Computed values

formula  symmetry  case  lab value  theory  result
Y2TaNbO8 (yttrium tantalum niobium oxide)  P1, triclinic  -  -  DFT (PBEsol)  volume 11.7 Å3/atom
(111) 3C-Ag surface  -  14.4 Å thick film  -  DFT (PBE)  density of states N(E) averaged over approximately E_F ± 0.2 eV 0.292 states/eV per atom
(001) rutile SnO2 surface  -  8.1 Å thick film  bulk SnO2 (P42/mnm): band gap 3.59 eV  r2SCAN meta-GGA  theoretical min. direct gap 0.902 eV
YNbSe4  P2/m  sheet, 1 layer  -  DFT-LDA  work function 5.93 eV
(11-20) Zn4SSe2Te surface  P3m1, trigonal  6.0 Å thick film  -  DFT-LDA  theoretical min. direct gap 2.397 eV
InGaZnO4  R3m  neutral Ga vacancy, 28-atom cell  -  r2SCAN meta-GGA  total spin moment m_s of the cell 3 μ_B; largest atomic spin magnetic moment 0.369 μ_B
intermetallic Li5Bi  R32, rhombohedral  neutral vacant Li site (next to 3 Bi and 9 Li), simulation box of 24 atoms  -  DFT (PBE)  average nearest-neighbor outward relaxation at the defect site -0.035 Å; largest displacement magnitude among host-lattice atoms 0.091 Å
Cs2SnCl6 (cesium tin chloride)  I4/mmm, tetragonal  -  Cs2SnCl6 (vacancy-ordered double perovskite, Fm-3m): band gap 3.9 eV  r²SCAN+rVV10  theoretical E_g 3.06 eV